Computed values

ReMnF$_{6}$ in R$\bar{3}$ / r²SCAN+U / average volume per atom: 14 Å³/atom
Zn2InCrS5 in P3m1 / r²SCAN+rVV10 / formation enthalpy: -0.9 eV per atom
In$_{2}$SiO$_{3}$ in Cmc2$_{1}$ / r²SCAN+rVV10 / crystal density: 4.70 g/cm³ / signed distance to the hull of all other phases (positive above): 49 meV per atom / crystal binding energy relative to isolated atoms: 5.13 eV per atom
AuCo$_{2}$Cu$_{2}$CaGe$_{2}$O$_{12}$ in Pnnn / HSE / computed energy gap: 1.5 eV
Mo$_{2}$NaKO$_{6}$ in P4/mmm, (113) surface plane / r²SCAN / surface energy: 1.3 J/m²
AgAlS$_{2}$ (silver aluminum sulfide) in P3m1 / r²SCAN / average volume per atom: 18 Å³/atom; vs expt.: volume = 18.14 Å³/atom (diffraction)
Ba2CaMnSe4 in Pnma / r²SCAN / total magnetic moment per atom: 0.0 μB/atom
Li2B3O4N in Cmc21 / HSE / computed smallest direct band-gap energy E$_{g}$,dir: 7.59 eV
beta-bismuth ferrite / r²SCAN+U / G: 76 GPa / tensile modulus: 200 GPa
Pt$_{2}$NiV in I4/mmm / r²SCAN / compression modulus: 241 GPa
AgSbTeO$_{6}$ in Imma, (011) surface plane, a different cut / r²SCAN (remark: may be polar) / surface energy: 0.9 J/m²
TaMg$_{3}$O$_{5}$ in P1 / r²SCAN / formation enthalpy: -2.9 eV per atom
β-cristobalite silica in I$\bar{4}$2d / HSE / total magnetic moment per atom: 0.0 μB/atom
Co9Al in P4/m, compare: mixture / GGA-PBEsol / PBEsol equilibrium volume: 10.64 Å³/atom / E$_{f}$ (PBEsol): -0.075 eV per atom / highest PBEsol on-site magnetic moment: 1.57 μ_B
Fe6Al9Ge in P4mm / r²SCAN / total magnetic moment per atom: 0.0 μB/atom
Al$_{2}$AgCr in P4mm / r²SCAN / average volume per atom: 15 Å³/atom